## ordered W0.25Mo0.75 (space group Pm-3n, No. 223)
r2SCAN, at 300 K with vibrations results
phonon-corrected volume V at room temperature from the r2SCAN meta-GGA: 16.03 Å^3/atom

## MgRh2P (space group Cmcm, No. 63)
r2SCAN, at 300 K with vibrations results
phonon-corrected volume V at room temperature from the r2SCAN meta-GGA: 14.41 Å^3/atom

## TaV2C2 (space group R-3m, No. 166)
r2SCAN, at 300 K with vibrations results
phonon-corrected volume V at room temperature from the r2SCAN meta-GGA: 11.16 Å^3/atom

## Cu2ZnSnSe2S2 (space group C2, No. 5)
r2SCAN, at 300 K with vibrations results
phonon-corrected volume V at room temperature from the r2SCAN meta-GGA: 21.63 Å^3/atom

## V2AlC MAX phase
r2SCAN, at 300 K with vibrations results
phonon-corrected volume V at room temperature from the r2SCAN meta-GGA: 11.94 Å^3/atom

## antiperovskite K3OI
r2SCAN, at 300 K with vibrations results
phonon-corrected volume V at room temperature from the r2SCAN meta-GGA: 30.58 Å^3/atom
experiment: volume = 29.49 Å³/atom (diffraction)

## SrNb2O6 (space group P2_1/c, No. 14)
r2SCAN, at 300 K with vibrations results
phonon-corrected volume V at room temperature from the r2SCAN meta-GGA: 13.35 Å^3/atom
experiment: volume = 13.18 Å³/atom (diffraction)

## chalcopyrite CuGaS2
r2SCAN+rVV10, at 300 K with vibrations results
phonon-corrected volume V at room temperature from the r2SCAN meta-GGA: 18.56 Å^3/atom
experiment: volume = 18.72 Å³/atom (diffraction)

## Pd20Te7 (space group R-3)
r2SCAN, at 300 K with vibrations results
phonon-corrected volume V at room temperature from the r2SCAN meta-GGA: 17.43 Å^3/atom

## PrVO4 (space group I41/amd)
r2SCAN, at 300 K with vibrations results
phonon-corrected volume V at room temperature from the r2SCAN meta-GGA: 14.94 Å^3/atom

## La3PbC (space group Pm-3m, No. 221)
r2SCAN, at 300 K with vibrations results
phonon-corrected volume V at room temperature from the r2SCAN meta-GGA: 28.98 Å^3/atom

## WGeAs (space group C2/m, No. 12)
r2SCAN, at 300 K with vibrations results
phonon-corrected volume V at room temperature from the r2SCAN meta-GGA: 16.99 Å^3/atom

## Gd3YO6 (space group Ia-3, No. 206)
r2SCAN, at 300 K with vibrations results
phonon-corrected volume V at room temperature from the r2SCAN meta-GGA: 15.68 Å^3/atom

## sulvanite Cu3NbSe4 (space group P-43m)
r2SCAN, at 300 K with vibrations results
phonon-corrected volume V at room temperature from the r2SCAN meta-GGA: 23.01 Å^3/atom

## ScNi3Si2 (space group C2/m)
r2SCAN, at 300 K with vibrations results
phonon-corrected volume V at room temperature from the r2SCAN meta-GGA: 13.14 Å^3/atom

## Rh3CdB (space group Pm-3m)
r2SCAN, at 300 K with vibrations results
phonon-corrected volume V at room temperature from the r2SCAN meta-GGA: 14.01 Å^3/atom

## FeCo2Sn3 (space group Pmma, No. 51)
r2SCAN, at 300 K with vibrations results
phonon-corrected volume V at room temperature from the r2SCAN meta-GGA: 17.79 Å^3/atom

## Cu2AlBS4 (space group I-4, No. 82)
r2SCAN, at 300 K with vibrations results
phonon-corrected volume V at room temperature from the r2SCAN meta-GGA: 16.34 Å^3/atom

## Li4PbO4 (space group Cmcm, No. 63)
r2SCAN, at 300 K with vibrations results
phonon-corrected volume V at room temperature from the r2SCAN meta-GGA: 11.13 Å^3/atom
experiment: volume = 10.99 Å³/atom (diffraction)

## ScPdZn (space group Pnma)
r2SCAN, at 300 K with vibrations results
phonon-corrected volume V at room temperature from the r2SCAN meta-GGA: 17.26 Å^3/atom

## TbNi6Ge4 (space group R-3m)
r2SCAN, at 300 K with vibrations results
phonon-corrected volume V at room temperature from the r2SCAN meta-GGA: 13.52 Å^3/atom